| Crystal | Space group | Case | experiment | Theory | Calculated energy gap [eV] |
|---|---|---|---|---|---|
| InSe | R3m | sheet, 2 layers | InSe (R3m): optical gap = 2.84 eV (nanostructure, 1 layer, 300 K, Photoluminescence) | HSE06@PBE | 1.67 |